Computed values

## C10H12CuN8S2 (P21/c)
r2SCAN+rVV10 results
stiffness coefficient c11: 39.1 GPa
stiffness coefficient c12: 19.9 GPa
stiffness coefficient c13: 11.1 GPa
stiffness coefficient c22: 25.7 GPa
stiffness coefficient c23: 10.7 GPa
stiffness coefficient c33: 16.6 GPa

## TiOF₂ (titanium oxyfluoride) (C222₁, No. 20)
DFT-r2SCAN results
Eg (r2SCAN, no SOC): 3.80 eV
experimental value: TiOF2 (cubic, Pm-3m): band gap = 2.97 eV (powder, UV-Vis diffuse reflectance)